Calculated properties

Formula  Space group  Case  Functional  Volume [Å³ per atom]  lab value
AlSiTe₃  C2/m  (001) plane strained biaxially by +0.5%  r2SCAN+rVV10  29.5  -
Y2H2SOSe2  Pm  -  MACE-MPA-0 (machine-learned potential)  19.3  -
CsClF  I4/mmm  -  SG4  28.7  -
pyrite platinum pernitride  -  -  PBEsol  9.2  -
AlSb  P42/mnm  -  LDA  29.9  AlSb (F-43m): volume 28.86 Å³/atom (diffraction)
In₂Te  C2/m  -  HSE06  31.6  -
KTlS  P21/m  -  r2SCAN+rVV10+SOC  30.5  -
InPt₂Mg  I4/mmm  -  LDA  15.9  -
AgCuTi₄Zr₂N₂  I4/mmm  -  PBEsol  14.7  -
Sn4AsI5  C2/m  -  PET-OMat-S (machine-learned potential)  39.3  -
PtNiRu2  P4/mmm  -  PET-OMat-S (machine-learned potential)  13.6  -
AlY₂N₃  Immm  -  optB86b-vdW  12.7  -
CaMg2Au2  I4/mmm  -  vdW-DF2  24.2  -
PbGeSi  P1̄  -  MACE-MPA-0 (machine-learned potential)  27.4  -
Cs₄TeHI  I4mm  -  rev-vdW-DF2  47.1  -
AlNi₂Pt  I4̄m2  -  LDA  12.0  -
TaNbAs4  Cm  +1.5% uniaxial strain along [001]  r2SCAN  18.3  -
Sr2LaFe3O9  P-3m1  -  r2SCAN  11.4  -
PbZrY  P4/nmm  -  PBEsol  25.9  -
NbTaAu₂Ag₄S₈  P4̄m2  (001) plane strained biaxially by -2%  r2SCAN+SOC  26.2  -
ordered HgS₀.₄Te₀.₆  I4̄m2  -  WC  29.8  -
IrTiSc  P6̄2m  -  HSE03  18.1  -
strontium aluminate  Pnma  at p = 2.5 GPa  HSE06  10.0  SrAl2O4 (P21) at ambient pressure: volume 13.71 Å³/atom (diffraction)
Li₆S₂Se  I4/mmm  (001) plane strained biaxially by +0.75%  PET-OMAD-S+D3(BJ) (machine-learned potential)  15.0  -